Simulation summary

HISS predicts that Rh4NiCu5 (P3m1) has a net magnetization of 0.48 μB/atom.
BEEF-vdW gives phosphorus(V) iodide (P4/nmm) (P = 2 GPa) an average volume per atom of 37.9 Å³ per atom.
HSEsol gives NiPd3InSn (P3m1) a DOS near EF (about ±0.2 eV) of 0.335 states/eV per atom.
r²SCAN gives CdZn2Bi2 (P-3m1) a DOS near EF (about ±0.2 eV) of 0.278 states/eV per atom.
r2SCAN+rVV10 predicts that HfZr3STe7 (P3m1) (P = 3 GPa) has a DOS near EF (about ±0.4 eV) of 0.283 states/eV per atom.
LDA gives CaAs (P-62m) a DOS near EF (about ±0.4 eV) of 0.147 states/eV per atom.
PET-MAD-S 1.6 (machine-learned potential) gives Ge3Sn3S4Se2 (C2/m) a formation energy per atom of -0.28 eV atom⁻¹.
SCAN gives In6AsSb5 (Pmm2) a theoretical bandgap energy of 0.00 eV.
PET-OMAD-S (machine-learned potential) predicts that V3PtB4 (Pmmm) (+3% equibiaxial strain in (001)) has a strain energy of 20.93 meV/atom and an avg. in-plane stress (+ = tension) of 11.01 GPa.
r²SCAN gives ordered Pd2Al1.5Ga1.5 (P2/c) (remark: doubtful) a DOS near EF (about ±0.4 eV) of 0.248 states/eV per atom.
SevenNet-0 (machine-learned potential) predicts that ordered Cd0.25Hg0.75Te (I-42m) has a formation energy per atom of -0.26 eV atom⁻¹.
WC predicts that La2Au2AlInGa4 (Pmm2) has a formation energy per atom of -0.67 eV atom⁻¹.
PBEsol predicts that Ag2GeS3 (Cmc21) (ε_[010] = -1.2%, uniaxial) has a theoretical smallest valence-to-conduction band gap at the same k-point of 0.520 eV. Experimentally, unstrained Ag2GeS3 (Cmc21) has a smallest direct gap of 2.13 eV (powder, UV-vis diffuse reflectance).
HISS gives Ir2Co3PtAl2 (Pmmm) (+1% equibiaxial strain in (001)) a net magnetization of 0.88 μB/atom.
MACE-MPA-0 (machine-learned potential) predicts that Ni3Cu2Ga (Cmmm) (ε_[001] = +2%, uniaxial) has an average volume per atom of 11.7 Å³ per atom.
rSCAN gives Mg4HgPbSe4Te2 (Cm) (+1.5% equibiaxial strain in (010)) a theoretical smallest valence-to-conduction band gap at the same k-point of 1.603 eV.
r2SCAN+rVV10 gives high-pressure orthorhombic iron tetraphosphide a formation energy per atom of -0.35 eV atom⁻¹.
r2SCAN+rVV10 gives Ti6O (P-31m) a DOS near EF (about ±0.2 eV) of 0.682 states/eV per atom.
PET-OMat-S (machine-learned potential) gives Mn2Pt3Ni3 (Cm) (remark: not the ground state) a formation energy per atom of -0.07 eV atom⁻¹.
r²SCAN predicts that scandium monotelluride (P63/mmc) (+1.5% equibiaxial strain in (10-10)) has a c lattice constant of 13.96 Å, a density ρ of 5.556 g/cm3, a mean distance to the closest neighbouring atom of 2.925 Å, a shortest Te–neighbor distance in the first coordination shell of 2.906 Å, a first-shell Te bond distance (max.) of 3.005 Å and an ε⊥ (normal to the (10-10) plane) of -1.455 %. In experiments on unstrained ScTe (P63/mmc), a = 4.097, c = 13.602 Å (293 K, diffraction). In experiments on unstrained ScTe (hexagonal, P63/mmc), the density is 5.65 g/cm³ (298 K).
DD-r2SCANH predicts that Ca2LaTaO6 (R-3) has a theoretical bandgap energy of 6.20 eV.
PBEsol+SOC predicts that U4ReOsAl6 (P-3m1) (+1.5% uniaxial strain along [0001]) has a net magnetization of 0.55 μB/atom.
r²SCAN predicts that Zn2AlNO2 (Cmc21) has an electron band mass of 0.27 m₀.
vdW-DF predicts that TiMo3 (Fm-3m) (+3% biaxial strain parallel to (111), zero out-of-plane strain) has a DOS near EF (about ±0.2 eV) of 0.861 states/eV per atom and an average vF of 5.284 10⁵ m/s.